Calculated properties

compound, space group, system, method, remark, result, observed
Ta7V7MoO37(TeO3), Cm, -, r2SCANh, -, ΔHf -2.68 eV atom⁻¹, -
KAcO₂, R3̄m, -, "an estimate of Ce³⁺'s light (PBEsol ΔSCF and a learned potential's force constants, scaled to measurement)", -, "estimated Eem (Ce³⁺, 5d→4f) 2.46 eV", -
NiCuAl₃, I4mm, (105) slab, the study of adsorption in HSE06 (starting from r2SCAN's structures), on one of two sides that nearly tie, Ead of H using HSE06 -0.20 eV, -
Ag₂SiO₃, C2/c, (100) slab, r²SCAN, -, surface formation energy 0.64 J m⁻², -
Y₂BiGaO₇, Imma, -, r²SCAN, -, density 6.81 g/cm³; energy above the lowest-energy combination of other phases 30 meV per atom; cohesive energy Ec 5.58 eV atom⁻¹, -
AgCu₃I₄, I4̄2m, (102) slab, r²SCAN, -, ionization potential 5.13 eV, -
Ni7PtGa16S32, C2/m, -, r2SCAN+rVV10, -, density 4.17 g/cm³; energy above the lowest-energy combination of other phases 27 meV per atom; cohesive energy Ec 4.07 eV atom⁻¹, -
TiMoN₂, Pmmn, (001) slab, r²SCAN, -, r2SCAN-calculated adsorption energy E_ads for H₂O -0.77 eV; r2SCAN-calculated adsorption energy E_ads for NH₃ -1.11 eV; adsorption energy of H₂O relative to that of NH₃ at the r²SCAN level 0.34 eV, -
TaMnSi, Pnma, (210) slab, r²SCAN, -, WF 4.64 eV, -
GeO2, Pa-3, -, HSE, -, ΔHf -1.45 eV atom⁻¹, GeO2 (phase not stated): formation enthalpy = -580 kJ/mol (298 K)
Bi₁₄SnTcAs₈S₁₂, Pm, -, r²SCAN, -, B0 28 GPa, -
RuSn4Te2, P-3m1, -, GGA-PBEsol, -, shear modulus 15 GPa; Young's modulus 42 GPa, -
PtGa, P2₁3, "(100) slab, slab: large", the study of adsorption in BEEF-vdW (on RPBE's structures), -, Bayesian error estimate σ for the adsorption energy of oxygen (BEEF-vdW) 0.62 eV; σ(E_ads) of CO from the BEEF-vdW ensemble 0.14 eV; BEEF-vdW ensemble spread of the difference between the O* and CO* binding energies 0.71 eV, -
Ag₂₅Bi₃O₁₈, P3̄, -, "the study of doping limits (r2SCAN, against HSE06's band edges)", -, n-type Fermi-level pinning position below the conduction band edge -0.09 eV, -
Sc₂SbSe, Pnma, -, r²SCAN, -, V/N 23.4 Å3/atom, -
ScTa₂₈Sb₄Se₄, P4̄2m, -, r²SCAN, -, Wulff-shape surface energy Σγ_hkl A_hkl/ΣA_hkl 0.88 J m⁻²; relative area of the most exposed facet family in the Wulff construction 65 %; flatness of the equilibrium crystal habit 3.89; degree of elongation of the equilibrium particle shape 1; sphericity of the Wulff shape 0.68; formation energy of a 5 nm nanoparticle -0.049 eV atom⁻¹, -